SbInSe₃ (space group R3c) by EV93 → computed band gap 0.96 eV; vs measured: SbInSe3 (Pnma): band gap 0.92 eV (optical measurement)
FeRhNi₄ (space group Amm2) by HSE06 (remark: doubtful: the cell isn't fully relaxed) → computed band gap 0.00 eV